| crystal | space group | system | theory | remark | result | experimental value |
|---|---|---|---|---|---|---|
| rhombohedral ordered HgSe$_{0.25}$Te$_{0.75}$ | R3m | neutral Hg$_{i}$, 32 atoms/cell | GGA-PBE | doubtful | net spin moment of the cell 0.176 μB; largest spin moment on one atom 0.043 μB | - |
| CaC2-II | C2/c | (010) surface, 8.2 Å film | GGA-PBE | - | ionization energy 5.28 eV | - |
| monoclinic ordered WGe$_{0.5}$Si$_{1.5}$ | P2/m | neutral Si$_{Ge}$, 24 atoms per supercell, pure elements as reference | GGA-PBEsol | - | formation energy -0.69 eV | - |
| beta-NaS | - | - | HSE06@PBE | - | calculated band gap 2.31 eV | - |
| ilmenite-type NbLiO$_3$ | - | - | HSE06@PBE | - | calculated band gap 5.91 eV | NbLiO3 (ferroelectric, congruent, R3c): optical gap = 3.94 eV (UV-VIS absorption) |
| alpha-SnO | - | two-dimensional (2D) nanosheet, 1 monolayer | DFT-LDA | - | electron affinity 2.73 eV | SnO (P4/nmm): electron affinity = 3.8 eV (printed film about 4 nm thick, UPS) |
| (001)-oriented scheelite NbLaO$_4$ surface | - | 8.6 Å thick film | PBE0@PBE | - | calculated smallest direct gap 6.708 eV | bulk NbLaO4 (monoclinic fergusonite, C2/c): band gap = 4.35 eV (powder, UV-vis diffuse reflectance) |
| rhombohedral ordered In$_{1.5}$Al$_{0.5}$O$_3$ | R3 | Hg$_{In}$ (site 3 of 3), site fraction 1/12 | r²SCAN | - | lattice constant a 5.345 Å; lattice constant c 14.13 Å; mean distance from the doped site to its 6 nearest neighbours 2.333 Å; change in volume per atom 0.750 % | - |
| (110)-oriented orthorhombic PtZrSi$_2$ surface | Pmn2$_1$ | 10.0 Å thick film | GGA-PBE | - | surface energy 1.09 J/m² | - |
| TlBiTe2 | - | (11-20) film, about 11 Å thick, with Lu for the outermost Bi | GGA-PBE | - | ionization energy 4.29 eV | - |
| (10$\bar{1}$0)-oriented rhombohedral TaTiC$_2$ surface | R$\bar{3}$m | 3.6 Å thick film | PET-OMAD-S (machine-learned potential) | - | surface energy 3.21 J/m² | - |
| monoclinic SnZrS$_4$ | P2/m | - | HSE | - | calculated band gap 0.78 eV | - |
| ZnLi | - | (111)-oriented film, ~11 Å thick | GGA-PBE | - | lattice constant a 4.359 Å; mean distance to the nearest neighbour 2.617 Å; height between the outermost atoms 9.825 Å | - |
| CaPbB4C4(100) | I422, #97 | 10.8 Å film | HSE06@PBE | - | electron affinity 3.81 eV | - |
| orthorhombic OsB2 | Pmmn | Mo substituting for Os, 1 in 8 | GGA-PBEsol | - | lattice constant a 2.879 Å; lattice constant b 4.652 Å; lattice constant c 4.074 Å; mean distance from the doped site to its 8 nearest neighbours 2.226 Å; change in volume per atom -0.012 % | - |
| tetragonal BiPtHf | I4mm | - | GGA-PBE | - | density of states within about 0.4 eV of the Fermi level 0.483 states/eV per atom | - |
| (110)-oriented cubic HfSiO$_4$ surface | F$\bar{4}$3m | 11.7 Å thick film | GGA-PBE | - | calculated smallest direct gap 0.778 eV | - |
| BiSb3 | Fm-3m | - | GGA-PBEsol | doubtful | density of states within about 0.4 eV of the Fermi level 0.620 states/eV per atom | - |
| Ga3AsSb2 | P3m1 | Sn substituting for Ga (next to 4 Sb), 1 in 12 | GGA-PBE | - | substitution energy 0.80 eV | - |
| Nb2AsP | Imm2 | (100) surface, 6.8 Å film | GGA-PBE | - | density of states within about 0.2 eV of the Fermi level 0.665 states/eV per atom | - |
| monoclinic Ga$_2$ZnLi$_6$ | C2/m | - | GGA-PBEsol | - | density 2.615 g/cm³; mean distance to the nearest neighbour 2.586 Å; lattice constant a 7.864 Å; lattice constant b 4.552 Å; lattice constant c 9.174 Å; β of the conventional cell 107.6 ° | - |
| monoclinic ordered AlP$_{0.5}$As$_{0.5}$ | Cm | neutral v$_{P}$ (site 1 of 3), 36 atoms per supercell, pure elements as reference | WC | doubtful: it includes the strain energy of another functional's geometry | formation energy 4.04 eV | - |
| Ba2Sr2MoRuO8 | Amm2 | - | DFT-LDA | - | mean distance from Mo to its 6 nearest neighbours 1.947 Å | - |
| monoclinic NbTaAlScO$_8$ | Cm | - | RPBE | doubtful: it includes the strain energy of another functional's geometry | formation energy -2.80 eV per atom | - |